## AuAsTe4 (C2/m, #12), 1.5 GPa
DFT (PBEsol) results
remark: without LO-TO splitting
top optical phonon: 164 cm⁻¹

## lithium orthoniobate (I4/mmm, #139), 9 GPa
DFT (PBEsol) results
volume: 8.2 Å³ per atom
measured: Li3NbO4 (C2/m) at ambient pressure: volume = 9.39 Å³/atom (20 K, diffraction)

## VPt4 (I4/m, #87)
SevenNet-l3i5 (machine-learned potential) results
energy of formation: -0.42 eV per atom

## ZnPbF6 (R-3, #148), +1% axial strain in the [1-100] direction
DFT (PBEsol) results
lowest optical phonon at the zone centre (negative if imaginary): 104.9 cm⁻¹

## Ni3CuAl2 (P3m1, #156)
r2SCAN meta-GGA results
density of states within about 0.2 eV of the Fermi level: 0.797 states/eV per atom
spin polarisation near the Fermi level: -36.76 %
largest spin moment on one atom: 0.677 μB

## Pt5ZnSe (P4/mmm)
AM05 results
density of states within about 0.2 eV of the Fermi level: 0.375 states/eV per atom

## Cd6TeS5 (P1)
DFT (PBEsol) results
volume: 23.1 Å³ per atom

## Pb3GeS3Se (R3m, #160)
DFT (PBEsol) results
lowest optical phonon at the zone centre (negative if imaginary): -59.31 cm⁻¹

## cesium tin bromide (I4/mcm, #140), in the unit cell of CsPbBr3
HISS results
calculated smallest direct gap: 1.383 eV

## SbAlO2S (P4mm, #99)
r2SCAN meta-GGA results
energy of formation: -1.73 eV per atom

## BeCd3Te4 (Cm)
r2SCAN meta-GGA results
mean electronic relative permittivity: 7.436
long-wavelength refractive index (mean over directions): 2.727

## spinel zinc gallate (Fd-3m, #227), +3% axial strain in the [110] direction
r2SCAN meta-GGA results
volume: 10.4 Å³ per atom

## Hf4C2AsSe (P-6m2, #187)
DFT (PBEsol) results
density of states within about 0.2 eV of the Fermi level: 0.309 states/eV per atom
shear modulus (Hill average): 120.1 GPa
Young's modulus (Hill average): 294.3 GPa
elastic constant C11: 303.8 GPa
elastic constant C12: 96.99 GPa
elastic constant C13: 119.7 GPa

## YInN2 (I-42d, #122)
DFT (PBEsol) results
shear modulus (Hill average): 33.33 GPa
Young's modulus (Hill average): 91.81 GPa
elastic constant C11: 146.8 GPa
elastic constant C12: 111.3 GPa
elastic constant C13: 114.0 GPa

## NbPtAl2 (P4/mmm)
r2SCAN-L results
density of states within about 0.2 eV of the Fermi level: 0.468 states/eV per atom
mean Fermi velocity: 4.482 10⁵ m/s

## MgZn3Te4 (P3m1, #156)
DFT (PBEsol) results
remark: without LO-TO splitting
top optical phonon: 281 cm⁻¹

## HgZnSeTe (I2_12_12_1, #24), 8 GPa
Stillinger-Weber (force field) results
remark: without LO-TO splitting
top optical phonon: 331 cm⁻¹

## CsLiTeBr4Cl2 (C2, #5)
LAK results
remark: doubtful
hole mass (harmonic mean over directions): 4.804 m_e

## CuAgAl2C2O2Cl8 (P1, #1), +0.75% axial strain in the [010] direction
r2SCAN+D3(BJ) results
lowest optical phonon at the zone centre (negative if imaginary): 28.31 cm⁻¹

## Sc3GaN4 (Cmmm, #65), (010) biaxial strain, ε = -1.5%
PET-OMAD-S (machine-learned potential) results
energy relative to the unstrained cell: 6.298 meV/atom
mean in-plane stress, positive in tension: -6.533 GPa

## MgYScPt2 (I-4m2, #119), (001) biaxial strain, ε = +1%
PET-OMat-S (machine-learned potential) results
energy relative to the unstrained cell: 1.423 meV/atom
mean in-plane stress, positive in tension: 1.063 GPa

## RhSi2 (Fm-3m, #225)
DFT-LDA results
volume: 14.8 Å³ per atom

## B2PSb (R3m), +1.5% uniaxial strain along [0001], other dimensions held
CAM-B3LYP results
calculated smallest direct gap: 5.012 eV

## B2ClBr5 (Pm, #6), 2 GPa
rVV10 results
lowest optical phonon at the zone centre (negative if imaginary): 45.15 cm⁻¹

## AgGa3As2Te2 (P-4m2, #115)
PET-OMat-S (machine-learned potential) results
elastic constant C44: 24.96 GPa
Poisson's ratio (Hill average): 0.302
longitudinal speed of sound in a polycrystal: 3.767 km/s
transverse speed of sound in a polycrystal: 2.005 km/s
elastic Debye temperature: 220.6 K

## TiTaAu (P4/nmm, #129)
PBEsol+DMFT results
remark: doubtful: differences from other cells or methods may come from unequal k-meshes, smearings or other settings
largest instantaneous moment of a d shell: 1.627 μB
mass enhancement of the quasiparticles: 1.092

## Nb4MoWC2N4 (Cm)
DFT (PBEsol) results
density of states within about 0.4 eV of the Fermi level: 0.207 states/eV per atom
shear modulus (Hill average): 226.7 GPa
Young's modulus (Hill average): 557.7 GPa
highest zone-centre vibration of the computed cell: 679.3 cm⁻¹
energy of mixing from Nb2WCN2 and Nb2MoCN2 in the Amm2 structure: -1.090 meV/atom
Poisson's ratio (Hill average): 0.230

## Tl2PdHgCl6 (C2/m, #12)
r2SCAN meta-GGA results
remark: doubtful
hole mass (harmonic mean over directions): 2.047 m_e

## BaTeBr (Immm, #71)
HSE03 results
calculated band gap: 0.90 eV

## LiBaN (Pnma, #62)
HSE12 results
calculated band gap: 1.58 eV

## PN2F5 (P1, #1), 3 GPa
rVV10 results
lowest optical phonon at the zone centre (negative if imaginary): 49.07 cm⁻¹

## Ti2NbV2Fe (C2/m), -3% biaxial strain in the (100) plane
DFT (PBEsol) results
energy relative to the unstrained cell: 23.10 meV/atom
mean in-plane stress, positive in tension: -8.508 GPa